1. W₂HfSnSe₈ [C2/m]: GGA-PBEsol V/N 23.4 Å³/atom
2. Nb₅Si₃ [I4/mcm], ε_biax = +2% in the (001) plane: CHGNet 0.3.0 (machine-learned potential) V/N 16.5 Å³/atom [lab value: unstrained Nb5Si3 (I4/mcm): volume 16.03 Å³/atom (diffraction)]
3. ordered AcZn₀.₅Hg₀.₅ [Fm3̄m]: LAK (remark: doubtful: it includes the strain energy of another functional's geometry) enthalpy of formation -0.26 eV per atom
4. Mn₃Ni [Pm3̄m]: GGA-PBEsol (remark: doubtful) minimum optical phonon frequency ω_min at the Γ point (imaginary modes negative) 60.33 cm⁻¹
5. AgTiCo₆C₂ [P4/mmm], lattice fixed to that of MgTiCo₆C₂: r²SCAN DOS near E_F (about ±0.2 eV) 0.524 states/eV per atom, spin polarisation in the vicinity of the Fermi level -16.75 %, largest atomic spin magnetic moment 1.538 μ_B
6. Mg₂CdCaSe₄ [Cm], ε_biax = +3% in the (001) plane, all other strains zero: PBE+D3 effective mass of electrons 0.18 m0
7. CaCO₃ [Pnma], ε_biax = +1.6% in the (001) plane, all other strains zero: r2SCAN+D3(BJ) effective mass of electrons 1.33 m0
8. LaFeAl₂O₆ [I4̄2m]: GGA-PBEsol (remark: not the ground state) effective mass of electrons 1.92 m0